DFT results

r2SCAN run on O3 W1 in No. 113, Ta on the W site, with 25% tantalum finished: lattice parameter a = 7.657 Å, lattice parameter c = 3.898 Å, ⟨d⟩ from the doped site to its 6 NNs = 1.964 Å, lattice volume change on a per-atom basis = 1.856 %
r2SCAN run on ordered Ge0.75Si0.25O2 in No. 47 finished: lattice parameter a = 2.827 Å, cell length b = 6.146 Å, lattice parameter c = 6.183 Å
PBE run on Ge1 O14 P4 Sn1 in No. 1, Si on the P site (site 3 of 4), with 25% silicon finished: lattice parameter a = 5.029 Å, cell length b = 6.944 Å, lattice parameter c = 8.556 Å, ⟨d⟩ from the doped site to its 4 NNs = 1.629 Å, lattice volume change on a per-atom basis = 3.749 %
LDA run on C3 Ge2 Si5 in No. 160 finished: lattice parameter a = 3.322 Å, lattice parameter c = 44.42 Å
PBE+D3(BJ) run on WMo3S8 in P-6m2, Sb substituting for Mo (site 2 of 2), 1 in 12 finished: lattice parameter a = 3.185 Å, lattice parameter c = 24.02 Å, ⟨d⟩ from the doped site to its 6 NNs = 2.513 Å, lattice volume change on a per-atom basis = 1.597 %
r2SCAN run on CsGaS2-mC16 in No. 15 finished: lattice parameter a = 7.493 Å, cell length b = 12.33 Å, lattice parameter c = 5.923 Å, theoretical density = 3.515 g/cm3, avg. NN distance r_NN = 2.638 Å, angle β between the conventional lattice vectors a and c = 112.9 deg [experiment: a = 10.622, b = 10.616, c = 16.17 Å (powder, X-ray diffraction, on the paper's own axes)]
PBEsol run on C2 Si1 Ti1 in No. 156 finished: lattice parameter a = 3.175 Å, lattice parameter c = 15.89 Å
PBEsol run on GeTe, (10-10) film, about 7 Å thick finished: lattice parameter a = 4.089 Å, cell length b = 7.189 Å, avg. NN distance r_NN = 2.782 Å, z_max − z_min of the atomic positions = 6.080 Å
PBEsol run on Re2 Ta1 in No. 139, Hf on the Re site, 1 of 18 replaced finished: lattice parameter a = 3.155 Å, lattice parameter c = 9.460 Å, ⟨d⟩ from the doped site to its 8 NNs = 2.772 Å, lattice volume change on a per-atom basis = 1.015 %
PBEsol run on C1 N2 Ti2 V1 in No. 71 finished: lattice parameter a = 2.968 Å, cell length b = 4.151 Å, lattice parameter c = 8.918 Å, theoretical density = 5.643 g/cm3, avg. NN distance r_NN = 2.075 Å, min. internuclear distance = 2.075 Å
PBEsol run on Ba2 Sn1 in No. 62 finished: lattice parameter a = 8.523 Å, cell length b = 5.548 Å, lattice parameter c = 10.55 Å
PBEsol run on ordered Sn0.1Ge0.9 in No. 160, In on the Sn site, 1 of 4 replaced finished: lattice parameter a = 4.063 Å, lattice parameter c = 50.24 Å, ⟨d⟩ from the doped site to its 4 NNs = 2.572 Å, lattice volume change on a per-atom basis = -0.308 %
r2SCAN run on O14 Os3 Sn15 in No. 8 finished: lattice parameter a = 12.46 Å, cell length b = 7.128 Å, lattice parameter c = 13.01 Å, angle β between the conventional lattice vectors a and c = 108.5 deg
PBEsol run on ordered In0.8Ga0.2As in No. 160, Te on the As site (site 3 of 5), 1 of 20 replaced finished: lattice parameter a = 4.282 Å, lattice parameter c = 52.26 Å, ⟨d⟩ from the doped site to its 4 NNs = 2.810 Å, lattice volume change on a per-atom basis = 1.875 %
PBEsol run on 3R-CaSi2, Sb on the Si site, 12.5% Sb doping, -1.2% biaxial strain in the (0001) plane finished: lattice parameter a = 3.764 Å, lattice parameter c = 16.06 Å, ⟨d⟩ from the doped site to its 3 NNs = 2.591 Å, lattice volume change on a per-atom basis = 2.028 %
PBE run on Ge3Si in P-4m2, In substituting for Si, 1 in 8 finished: lattice parameter a = 4.048 Å, lattice parameter c = 5.711 Å, ⟨d⟩ from the doped site to its 4 NNs = 2.600 Å, lattice volume change on a per-atom basis = 1.869 %
PBEsol run on willemite-II Si3N4, Al on the Si site, 1 of 12 replaced finished: lattice parameter a = 6.489 Å, ⟨d⟩ from the doped site to its 4 NNs = 1.859 Å, lattice volume change on a per-atom basis = 1.508 %
PBE run on ZrN in I4/mmm, under +3% of biaxial strain in the (001) plane finished: lattice parameter a = 3.348 Å, lattice parameter c = 4.541 Å
PBEsol run on ZrSe2, sheet finished: lattice parameter a = 3.640 Å, z_max − z_min of the atomic positions = 3.365 Å
PBEsol run on rock-salt CdS in No. 225, In on the Cd site, 1 of 16 replaced finished: lattice parameter a = 5.412 Å, ⟨d⟩ from the doped site to its 6 NNs = 2.672 Å, lattice volume change on a per-atom basis = 0.354 %
PBEsol run on ordered W0.5Mo0.5Ni2 in No. 12 finished: lattice parameter a = 8.434 Å, cell length b = 2.608 Å, lattice parameter c = 7.215 Å, theoretical density = 11.91 g/cm3, avg. NN distance r_NN = 2.522 Å, angle β between the conventional lattice vectors a and c = 115.3 deg
PBE run on Pd1 Te2 in No. 205 finished: lattice parameter a = 6.678 Å
PBE run on GaAlSb2 in P3m1 finished: lattice parameter a = 4.389 Å, lattice parameter c = 7.222 Å, theoretical density = 4.689 g/cm3, avg. NN distance r_NN = 2.691 Å, mean bond length at the Al site for 4-fold coordination = 2.695 Å
LDA run on Ag1 Cu3 O2 in No. 64 finished: lattice parameter a = 5.631 Å, cell length b = 6.818 Å, lattice parameter c = 8.286 Å, theoretical density = 6.901 g/cm3, avg. NN distance r_NN = 1.853 Å, min. internuclear distance = 1.803 Å
r2SCAN+D3(BJ) run on YCI in C2/m, Sc substituting for Y, 12.5% Sc finished: lattice parameter a = 7.227 Å, cell length b = 3.866 Å, lattice parameter c = 10.43 Å, ⟨d⟩ from the doped site to its 5 NNs = 2.502 Å, lattice volume change on a per-atom basis = -1.248 %
rev-vdW-DF2 run on Mo1 Se1 Te1 in No. 187, Nb on the Mo site (next to 6 Se), 1 of 8 replaced finished: lattice parameter a = 3.430 Å, lattice parameter c = 13.46 Å, ⟨d⟩ from the doped site to its 6 NNs = 2.599 Å, lattice volume change on a per-atom basis = 0.180 %
PBEsol run on Ge1 Si1 W1 in No. 107 finished: lattice parameter a = 3.256 Å, lattice parameter c = 8.016 Å
PBEsol run on Ba1 O3 Ti1 in No. 6 finished: lattice parameter a = 3.959 Å, cell length b = 3.959 Å, lattice parameter c = 4.037 Å
PBEsol run on C1 In2 O1 in No. 187 finished: lattice parameter a = 3.861 Å, lattice parameter c = 4.723 Å, theoretical density = 7.017 g/cm3, avg. NN distance r_NN = 2.229 Å, min. internuclear distance = 2.229 Å
PBE run on B3As2Sb in Cm, S substituting for As (site 1 of 3), 1 in 12 finished: lattice parameter a = 6.159 Å, cell length b = 10.50 Å, lattice parameter c = 6.060 Å, ⟨d⟩ from the doped site to its 4 NNs = 2.204 Å, lattice volume change on a per-atom basis = 0.199 %
r2SCAN run on TlScF4 in P4/mmm finished: lattice parameter a = 4.016 Å, lattice parameter c = 6.637 Å, theoretical density = 5.047 g/cm3, avg. NN distance r_NN = 2.188 Å, mean bond length at the Sc site for 6-fold coordination = 2.003 Å
PBE+D3(BJ) run on alpha-SnO in P4/nmm, Ga substituting for Sn, 1 in 16 finished: lattice parameter a = 3.803 Å, lattice parameter c = 4.713 Å, ⟨d⟩ from the doped site to its 4 NNs = 2.169 Å, lattice volume change on a per-atom basis = -2.352 %